* HgSb2, (110) film, about 10 Å thick: PBEsol work function 4.35 eV
* Y2SnN (space group R-3m): r2SCAN density of states within about 0.4 eV of the Fermi level 0.296 states/eV per atom
* orthorhombic Ni$_{7}$AgB$_{4}$ (space group Immm, orthorhombic), short dopant–dopant distance: CHGNet 0.3.0 (machine-learned potential) interaction energy of the pair (negative for attraction) 0.057 eV
* monoclinic Ti$_{3}$MoSi$_{4}$ (space group Pm, monoclinic), neutral Ti vacancy (site 1 of 3), 32-atom supercell, referenced to the pure elements: r2SCAN defect formation energy 2.64 eV
* hexagonal LaIrZn (space group P-6m2, hexagonal), (11-20) face, t$_{film}$ = 8.6 Å: GAM density of states within about 0.2 eV of the Fermi level 0.551 states/eV per atom
* tetragonal YC2 (space group I4/mmm): MACE-MPA-0 (machine-learned potential) volume 14.0 Å³ per atom [observed: volume = 13.95 Å³/atom (diffraction)]
* orthorhombic KAuSe (space group Cmcm, orthorhombic), Hg-on-Au substitution, substitution level 1/8: B3LYP (remark: doubtful) calculated widest gap near the Fermi level 1.117 eV
* Co4Pt3Mn2 (space group C2/m): HSE06 net moment 1.86 μB per atom
* trigonal In$_{2}$GaPSb$_{2}$ (space group P3m1, trigonal): MACE-MPA-0 (machine-learned potential) shear modulus (Hill average) 21.95 GPa, Young's modulus (Hill average) 57.36 GPa, elastic constant C11 85.09 GPa, elastic constant C12 34.81 GPa, elastic constant C13 28.60 GPa, elastic constant C33 90.08 GPa
* trigonal Bi$_{5}$SbS$_{4}$Te$_{5}$ (space group P3m1, trigonal), As-on-S substitution (site 1 of 4), substitution level 1/12: HSE06+D3(BJ) calculated widest gap near the Fermi level 0.732 eV, calculated gap between filled and empty levels 0.000 eV
* triclinic In$_{6}$AlP$_{5}$Sb$_{2}$ (space group P1, triclinic), neutral In vacancy (site 1 of 6), 28-atom supercell, referenced to the pure elements: r2SCAN+D3(BJ) defect formation energy 2.98 eV
* orthorhombic SrNiO$_{3}$ (strontium nickelate) (space group Pnma, orthorhombic), (001) face, t$_{film}$ = 10.7 Å: HSE06 (remark: doubtful) calculated band gap 0.73 eV
* Fe$_{3}$Pt$_{2}$, thin (001)-oriented layer, approximately 9 Å thick, {100} in cubic notation, with manganese replacing the outermost iron: MVS net moment 2.51 μB per atom
* monoclinic Sc$_{3}$Zn$_{7}$Ga$_{2}$ (space group C2/m, monoclinic), Ge-on-Ga substitution, substitution level 1/6: PBEsol density of states within about 0.4 eV of the Fermi level 0.606 states/eV per atom
* NaCoF3 (space group Pnma), (100) surface, 11.2 Å film: HSEsol (remark: not the ground state) calculated band gap 4.53 eV
* orthorhombic ordered Ga$_{0.4}$Al$_{0.6}$As$_{0.6}$Sb$_{0.4}$ (space group Imm2, orthorhombic): PET-OMAD-S (machine-learned potential) bulk modulus 58 GPa
* hexagonal YPt$_{2}$Ge (space group P6$_{3}$/mmc, hexagonal), (11-20) face, t$_{film}$ = 10.8 Å: HSE06 work function 4.03 eV
* orthorhombic Zn$_{2}$CuAg (space group Imma, orthorhombic): HSE06 bulk modulus 96 GPa
* orthorhombic Co$_{2}$PtNi$_{3}$ (space group Amm2, orthorhombic), (010) face, t$_{film}$ = 5.1 Å: r2SCAN net moment 1.17 μB per atom
* rhombohedral ordered Ge$_{0.125}$Si$_{0.875}$ (space group R3m, rhombohedral), neutral Si-on-Ge antisite defect (site 1 of 2), 48-atom host supercell, Ge-rich regime: LDA (remark: doubtful: it includes the strain energy of another functional's geometry) defect formation energy -0.03 eV
* monoclinic Co$_{2}$Pt$_{4}$Ni$_{3}$ (space group C2/m, monoclinic), (100) face, t$_{film}$ = 12.2 Å: HSE06 calculated band gap 0.00 eV
* Ti3Nb2CN4 (space group I4mm), neutral Ti vacancy (site 3 of 3), 50-atom cell, from the pure elements: r2SCAN (remark: doubtful) defect formation energy 2.66 eV
* monoclinic ordered Mg$_{0.5}$Cd$_{0.5}$ZnSiO$_{4}$ (space group Pm, monoclinic): r2SCAN hole mass (harmonic mean over directions) 1.858 m_e, energy of mixing from CdZnSiO4 and MgZnSiO4 in the P2/m structure 9.474 meV/atom
* tetragonal NaMg$_{2}$AlS$_{4}$ (space group I-42m, tetragonal): BLYP mean electron mass 0.28 electron masses
* β-GaS (space group P63/mmc), Sc substituting for Ga, 1 in 16: B3PW91 calculated widest gap near the Fermi level 2.592 eV, calculated gap between filled and empty levels 2.592 eV [observed: undoped GaS (P63/mmc): band gap = 2.5 eV]
* Pt2SSe (space group P-4m2), neutral Se vacancy, 32-atom cell, from the pure elements: MACE-MPA-0 (machine-learned potential) defect formation energy 3.39 eV
* trigonal Ni$_{2}$AgCuIn$_{2}$ (space group P3m1, trigonal), (11-20) face, t$_{film}$ = 8.7 Å: r2SCAN work function 4.44 eV
* trigonal GaAl$_{2}$As$_{3}$ (space group P3m1, trigonal), Ge-on-As substitution (next to 1 Al and 3 Ga), substitution level 1/12: HSE06 calculated widest gap near the Fermi level 1.489 eV, calculated gap between filled and empty levels 0.000 eV
* AuCd-type MoPt: vdW-DF2 density of states within about 0.4 eV of the Fermi level 0.808 states/eV per atom
* rhombohedral LiIrBi$_{2}$O$_{6}$ (space group R3, rhombohedral), Si-on-Bi substitution (site 2 of 2), substitution level 1/6: PBEsol substitution energy -2.19 eV
* orthorhombic Ba$_{3}$Sr$_{2}$Ca (space group Cmmm, orthorhombic), neutral Sr self-interstitial, 24-atom supercell, referenced to the pure elements: MACE-MPA-0 (machine-learned potential) defect formation energy 1.11 eV
* trigonal SrFeRuO$_{6}$ (space group P312, trigonal): r2SCAN volume 13.2 Å³ per atom